Calculated properties

Ni3Al2Sn [P-3m1, trigonal] was studied in HSE06 hybrid DFT, where its elastic constant C33 equals 244.6 GPa, its elastic constant C44 equals 50.89 GPa, its Poisson's ratio (Hill average) equals 0.340, its longitudinal speed of sound in a polycrystal equals 5.641 km/s, its transverse speed of sound in a polycrystal equals 2.775 km/s and its elastic Debye temperature equals 395.1 K. Within HSE06 hybrid DFT, In4GaN5 [I-4, tetragonal] is found to have a theoretical band gap of 0.88 eV. Experiment gives Ga0.2In0.8N (alloy, P63mc) a band gap of 0.98 eV (film, 10 K, photoluminescence). Within HSE06 hybrid DFT, Rb2ZrCl2Br4 [C2/m] (on the lattice of Rb2TiCl2Br4) is found to have a theoretical smallest direct gap of 3.989 eV. Ca2ZnPAs [Cmc21] was studied in DFT (PBEsol), where its hole mass (harmonic mean over directions) equals 0.345 m_e, its shear modulus (Hill average) equals 35.45 GPa, its Young's modulus (Hill average) equals 87.82 GPa, its highest zone-centre vibration of the computed cell equals 288.4 cm⁻¹, its Poisson's ratio (Hill average) equals 0.239 and its longitudinal speed of sound in a polycrystal equals 5.239 km/s.